Calculated properties

With PBE, we obtain for a nanosheet of 2H-WTe₂ (thickness 1 layer) an electron affinity of 3.6 eV.
With PET-OMAD-S (machine-learned potential), we obtain for NaAlGe (space group P4/nmm) a formation energy of -0.2 eV per atom.
With HSE06@PBE, we obtain for a neutral N vacancy (site 2 of 8) in Si3Ge3N8 (space group Pm) (28-atom cell) a calculated widest gap near the Fermi level of 2.077 eV, a calculated gap between filled and empty levels of 1.317 eV, a net spin moment of the cell of 1 μB and a largest spin moment on one atom of 0.207 μB.
With PBE, we obtain for orthorhombic Ta₂O₅ (space group Cmmm) a volume of 14 Å³ per atom. When Ta2O5 (Pmmm) is measured, the volume is 12.73 Å³/atom (diffraction).
With PBEsol, we obtain for the point defect P_N in B1 InN (substitution level 1/16) a density of states within about 0.4 eV of the Fermi level of 0.068 states/eV per atom.
With LDA, we obtain for a (100)-oriented surface of monoclinic Ni₂Cu₃ (space group C2/m) (3.6-Å-thick slab) a density of states within about 0.2 eV of the Fermi level of 1.249 states/eV per atom.
With PET-MAD-S 1.6 (machine-learned potential), we obtain for a (001)-oriented surface of rocksalt AgCl (space group Fm-3m) (21.8-Å-thick slab) a surface energy of 0.2 J/m².
Calculations on Nb2WCN2 (space group P3m1) with PBEsol yield a lattice constant a of 2.924 Å and a lattice constant c of 8.566 Å.
With PBE, we obtain for cubic Ge₃As₄ (space group P-43m) a formation energy of 0.0 eV per atom.
Calculations on a (001) slab of HfC (around 14 angstroms thick, outermost hafnium swapped out for titanium) with PBEsol yield a mean distance to the nearest neighbour of 2.204 Å, a height between the outermost atoms of 11.39 Å and a distance from a replaced site to the nearest atom of the rest of the film of 2.069 Å.
With MACE-MPA-0 (machine-learned potential), we obtain for a (110)-oriented surface of B1 TaC (7.9-Å-thick slab) a surface energy of 2.7 J/m². As measured, TaC (phase not stated) has a mean surface energy of 1.29 J/m² (1373 K).
Calculations on a (010)-oriented surface of orthorhombic Ti₃CoPd₂Ge₃ (space group Amm2) (17.2-Å-thick slab) with PBE yield a surface energy of 1.9 J/m².
Calculations on a (100)-oriented surface of orthorhombic CoCuAl₂ (space group Pmn2₁) (8.3-Å-thick slab) with PBE (remark: doubtful: it includes the strain energy of another functional's geometry) yield a surface energy of 1.2 J/m².
With PBE, we obtain for the neutral point defect V_Sn in tetragonal SrAg₂Sn₂ (space group I4/mmm) (relative to the pure elements, supercell of 25 atoms) a formation energy of 1.0 eV.
With HSE06, we obtain for a (11-20) slab of NaCrSe₂ (slab thickness of about 8 Å, indexed in the ordered cell, Na atoms nearest the surface replaced with Hg) an electron affinity of 5.1 eV.
Calculations on monoclinic Pt₂GeSi (space group P2₁/m) with PBE yield a density of states within about 0.2 eV of the Fermi level of 0.267 states/eV per atom.
Calculations on a (11-20)-oriented surface of rhombohedral Ga₂Al₃AsSb₄ (space group R3m) (8.6-Å-thick slab) with MACE-MPA-0 (machine-learned potential) yield a surface energy of 0.5 J/m².
Calculations on orthorhombic InSn (space group Cmme) with PBE yield a volume of 28 Å³ per atom.
Calculations on a (110)-oriented surface of beta-NiAl (14.3-Å-thick slab) with LDA yield a density of states within about 0.2 eV of the Fermi level of 0.511 states/eV per atom.
Calculations on the point defect Si_Ga (site 2 of 2) in rhombohedral InGa₂AlO₆ (space group R3) (substitution level 1/8) with PBE yield a substitution energy of -0.7 eV.
Calculations on a nanosheet of monoclinic HfTaSe₂Te₂ (space group Pm) (2-layer stack) with rev-vdW-DF2 yield a calculated band gap of 0.0 eV.
Calculations on the point defect S_N (site 6 of 8) in trigonal W₂NbCrN₄ (space group P3m1) (with 4.17% sulfur) with rev-vdW-DF2 yield a density of states within about 0.4 eV of the Fermi level of 0.461 states/eV per atom.
Calculations on rhombohedral Sn₂Si₃C₂Ge₃ (space group R3m) with PET-MAD-S 1.6 (machine-learned potential) yield an elastic constant C44 of 42.64 GPa, a Poisson's ratio (Hill average) of 0.281, a Vickers hardness (empirical estimate) of 6.674 GPa, a longitudinal speed of sound in a polycrystal of 5.438 km/s, a transverse speed of sound in a polycrystal of 3.003 km/s and an elastic Debye temperature of 372.7 K.
Calculations on a (101)-oriented surface of phi-AgIn₂ (8.7-Å-thick slab) with PBEsol (remark: doubtful) yield a density of states within about 0.2 eV of the Fermi level of 0.331 states/eV per atom.
Calculations on a nanosheet of Al₄Te₂SeS with PBE0@PBE yield a calculated band gap of 3.1 eV.
Calculations on monoclinic In₃Se₂S (space group Cm) with PBE+D3(BJ) yield a volume of 28 Å³ per atom.
Calculations on Al substituting for Cd in CdIn2Se4 (space group P-42m) (under +1% of biaxial strain in the (001) plane, 1 in 4) with PBEsol yield a lattice constant a of 5.840 Å, a lattice constant c of 5.775 Å, a mean distance from the doped site to its 4 nearest neighbours of 2.426 Å and a change in volume per atom of -1.269 %.
Calculations on a neutral C interstitial in B20 CoSi (space group P213) (32-atom cell, Co-rich) with PBE (remark: doubtful: it includes the strain energy of another functional's geometry) yield a formation energy of 4.8 eV.
Calculations on a nanosheet of tetragonal MnFeTe₂ (space group P-4m2) (thickness 1 layer) with rev-vdW-DF2 yield a work function of 4.6 eV.
With PBE, we obtain for monoclinic W₂Mo₂SeTe₇ (space group Pm) (remark: doubtful) an electron effective mass of 0.47 electron masses.
Calculations on rhombohedral Mg₆SbAs₃ (space group R-3m) with r2SCAN yield a volume of 25 Å³ per atom.
With PBE, we obtain for a (100)-oriented surface of monoclinic Sc₂O₃ (space group C2/m) (16.9-Å-thick slab) (remark: doubtful: it includes the strain energy of another functional's geometry) a surface energy of 1.0 J/m².